Computed values

At the PET-OMat-S (machine-learned potential) level, PbZnY (Imma) (remark: without LO-TO splitting) shows a highest Γ-point phonon frequency of 185 cm^-1. According to SevenNet-0 (machine-learned potential), Mg3CdO4 (P2/m) (remark: without LO-TO splitting) has a highest Γ-point phonon frequency of 580 cm^-1. According to GGA-PBE, RbKBrI (P4/mmm) (+3.6% biaxial strain in the (001) plane) (remark: without LO-TO splitting) has a highest Γ-point phonon frequency of 99 cm^-1. According to GGA-PBEsol, GeSi2O6 (C2) (applied [010]–[100] shear of +1.5%) (remark: without LO-TO splitting) has a highest Γ-point phonon frequency of 1091 cm^-1. According to revPBE, B2 AlRu (same cell size and shape as RuGa) (remark: without LO-TO splitting) has a highest Γ-point phonon frequency of 275 cm^-1. At the GGA-PBE level, ordered Mg0.875Zn0.125O (P2/m) (under biaxial strain of -3% in the (010) plane) (remark: without LO-TO splitting) shows a highest Γ-point phonon frequency of 677 cm^-1. According to GGA-PBE, YNaCs2Cl6 (Fm-3m) (remark: without LO-TO splitting) has a highest Γ-point phonon frequency of 271 cm^-1. As measured, it has a highest zone-centre phonon of 285 cm⁻¹ (Raman spectroscopy). According to r²SCAN, Rh3Si2 (P-3m1) (+2% biaxial strain in the (0001) plane) (remark: without LO-TO splitting) has a highest Γ-point phonon frequency of 332 cm^-1. According to LDA, ordered LiCl0.5I0.5 (R-3m) (remark: without LO-TO splitting) has a highest Γ-point phonon frequency of 356 cm^-1. At the EAM (force field) level, Al2CuCo (R3m) (remark: doubtful: it relaxed to a cell whose proportions differ from the given one's by over 8%; without LO-TO splitting) shows a highest Γ-point phonon frequency of 306 cm^-1. At the SevenNet-l3i5 (machine-learned potential) level, HfTiNiSi2 (I-4m2) (remark: without LO-TO splitting) shows a highest Γ-point phonon frequency of 492 cm^-1. At the LDA level, WHfN (P31m) (remark: without LO-TO splitting) shows a highest Γ-point phonon frequency of 656 cm^-1. At the PET-OMat-S (machine-learned potential) level, SnZnHgS4 (I-4) (remark: without LO-TO splitting) shows a highest Γ-point phonon frequency of 328 cm^-1. At the PET-OMat-S+D3(BJ) (machine-learned potential) level, 4H-ZnS (P6_3mc) (under biaxial strain of +1.6% in the (0001) plane, other dimensions fixed) (remark: without LO-TO splitting) shows a highest Γ-point phonon frequency of 334 cm^-1. When unstrained ZnS (F-43m) is measured, the highest zone-centre phonon is 277.5 cm⁻¹ (16 K, Raman scattering). At the PET-OMat-S (machine-learned potential) level, Ge3Pb3C2 (R3m) (remark: without LO-TO splitting) shows a highest Γ-point phonon frequency of 691 cm^-1. At the GGA-PBE level, L10 NiCu (P4/mmm) (+4.5% biaxial strain in the (100) plane, other dimensions held) (remark: without LO-TO splitting) shows a highest Γ-point phonon frequency of 216 cm^-1. At the PET-OMat-S (machine-learned potential) level, B32 ZnLi (remark: without LO-TO splitting) shows a highest Γ-point phonon frequency of 391 cm^-1. According to rigid-ion Morse (force field), cubic ZrO2 (under 2 GPa pressure) (remark: without LO-TO splitting) has a highest Γ-point phonon frequency of 721 cm^-1. Experiment gives ZrO2 (monoclinic, P21/c) at ambient pressure a highest zone-centre phonon of 757 cm⁻¹ (highest Raman-active mode, Raman spectroscopy). At the PET-OMat-S (machine-learned potential) level, CeLiBi (F-43m) (remark: without LO-TO splitting) shows a highest Γ-point phonon frequency of 330 cm^-1. According to MACE-MPA-0 (machine-learned potential), W3HfSe8 (P1) (remark: without LO-TO splitting) has a highest Γ-point phonon frequency of 228 cm^-1. At the vdW-DF level, MoSeTe (P-6m2) (remark: without LO-TO splitting) shows a highest Γ-point phonon frequency of 305 cm^-1. At the PET-OMat-S (machine-learned potential) level, alpha-CsCl (Pm-3m) (+0.5% biaxial strain in the (001) plane) (remark: without LO-TO splitting) shows a highest Γ-point phonon frequency of 72 cm^-1. When CsCl (Pm-3m) is measured, the highest zone-centre phonon is 101 cm⁻¹ (film, far-infrared transmission). At the GGA-PBEsol level, ordered Hf0.75Zr0.25N (Pm-3m) (remark: without LO-TO splitting) shows a highest Γ-point phonon frequency of 538 cm^-1. At the GGA-PBEsol level, LaScO3 (P3m1) (remark: without LO-TO splitting) shows a highest Γ-point phonon frequency of 576 cm^-1.